K2SnTe3 [Cmce] by r2SCAN → net magnetic moment 0.00 μB per atom
ZrO2 [Cmcm] by r2SCAN → computed band gap 3.62 eV [observed: ZrO2 (P21/c): band gap 5.5 eV]
cristobalite-like BPO4, (100) face by r2SCAN+rVV10 → surface energy 0.97 J/m²
orthorhombic V2AlAs3 [#38] by r2SCAN+rVV10 → computed band gap 0.00 eV
orthorhombic BaGeP3 [#63] by r2SCAN → net magnetic moment 0.00 μB per atom
Cu2MnSnO4 [C2/m] by r2SCAN+U → largest atomic moment 4.24 μB, magnetisation 0.00 T, lead of parallel spins over the best other order -6 meV per magnetic atom
CaMn2GeN4 [P1] by r2SCAN → density 5.09 g/cm³, energy above competing phases 100 meV/atom, cohesive energy 4.54 eV/atom, states at Fermi level 0.12 per eV per atom
hexagonal AuReN2 [#194] by r2SCAN → density 14.55 g/cm³, cohesive energy 5.18 eV/atom, states at Fermi level 0.138 per eV per atom
monoclinic LaBiO2 [#11], NM calculation by r2SCAN+rVV10 → formation energy -2.47 eV per atom
orthorhombic Rb2K2ZrPo4 [#62] by r2SCAN+rVV10 → net magnetic moment 0.00 μB per atom
Fe2ScIrO6 [P-3m1] by r2SCAN → bulk modulus 204 GPa
monoclinic RuV2O5 [#15] by r2SCAN+U → formation energy -2.05 eV per atom
L21 Mn2TiSi, double counting: fixed, bands: pbesol, kelvin: 600 by PBEsol+DMFT at 600 K with a fixed double counting, paramagnetic → paramagnet's gap by DMFT 0.0 eV, mass enhancement by DMFT 1.94, electronic heat capacity coefficient γ by DMFT, per formula unit 26.3 mJ/(mol K²), paramagnet's largest lasting local moment along one axis by DMFT 0.84 μB, largest instantaneous local moment along one axis by DMFT 2.06 μB
LaB3O6 [C2/c] by HSE06 → computed least direct gap 7.41 eV
rhombohedral Al4C3 [#166] by r2SCAN+rVV10 → density 2.99 g/cm³, cohesive energy 5.67 eV/atom [observed: density 2.95 g/cm³ (D71)]
BiCuVO5 [P21/c] by r2SCAN+rVV10 (remark: the magnetic order is undecided) → largest atomic moment 0.67 μB, magnetisation 0.11 T, lead of parallel spins over the best other order -0.6 meV per magnetic atom
tetragonal Ca2Cu3Mn3Tc8O24 [#115] by r2SCAN+U (remark: the magnetic order is undecided) → net magnetic moment 0.35 μB per atom
monoclinic GeV2O7 [#14] by r2SCAN+rVV10 → volume 9.8 Å³ per atom
orthorhombic Na4PbO4 [#63] by HSE06 → computed band gap 2.88 eV
CuGa2O4 [Imma] by r2SCAN+U → computed least direct gap 1.00 eV
orthorhombic BaMg2Te3 [#31] by r2SCAN → computed band gap 1.56 eV
orthorhombic Th3Ga2S2 [#71] by r2SCAN → computed band gap 0.00 eV
orthorhombic MgPd2 [#62] by r2SCAN → net magnetic moment 0.00 μB per atom
rhombohedral MnCuP [#166] by r2SCAN → formation energy -0.36 eV per atom